Calculated properties

1. La2O2(SO4) (C2/c): PBE0 calculated band gap 7.63 eV [observed: band gap 5.3 eV (monoclinic)]
2. A15 V3Si: PBE+D3 modulus of elasticity in shear (isotropic) 58.8 GPa, effective isotropic Young modulus Y 161 GPa, aggregate Poisson's ratio 0.374, C11 266 GPa, C12 188 GPa, C13 188 GPa [observed: Young's modulus 213 GPa (ultrasonic), Poisson's ratio 0.298, C11 233.6 GPa (A15, single crystal, 77 K), C12 151 GPa (single crystal, 77 K, ultrasonic)]
3. K2CuGa3Se6 (C2/c, no. 15): optB88-vdW lattice parameter a 11.126 Å, lattice parameter b 11.147 Å, cell parameter along the c axis 20.836 Å, beta 97.76 °
4. matlockite-type PbBrF: LAK, Reuss's bound, as under hydrostatic pressure bulk modulus 39 GPa
5. CuAs2O4 (P42/mbc): r2SCAN, Reuss's bound, as under hydrostatic pressure bulk modulus 30 GPa
6. CuFeS2 (I-42d): PBE+D3 (remark: D3 may have made this false; in its own antiferromagnetic order) net magnetization 0.00 Bohr magnetons per atom
7. pyrite-type ZnS2, r2SCAN-optimized structure: G0W0@r2SCAN calculated lowest direct bandgap 3.10 eV
8. beta-pyrochlore CsOs2O6: AM05 net magnetization 0.00 Bohr magnetons per atom
9. Cr2N (P-31m, no. 162): rev-vdW-DF2 volume per atom 9.5 Å³ per atom [observed: volume 9.97 Å³/atom (diffraction)]
10. Heusler Mn2VAl (Fm-3m, no. 225): r2SCAN+rVV10 Mn spin magnetic moment ms 3.25 Bohr magnetons, V spin magnetic moment ms 1.98 Bohr magnetons [observed: ordered moment 1.5 μB (L21, for Mn, 298 K, neutron powder diffraction), ordered moment 0.9 μB (for V, by neutron diffraction)]
11. α-Cr2O3: HSEsol enthalpy of formation -2.44 eV/atom [observed: formation enthalpy -1139.7 kJ/mol (298 K)]
12. Ag: RPBE speed of sound for longitudinal waves 3.32 km/s, vT 1.57 km/s, T_Debye 195 K [observed: longitudinal speed of sound 3.65 km/s (polycrystal, 295 K), transverse speed of sound 1660 m/s, Debye temperature 225 K (fcc)]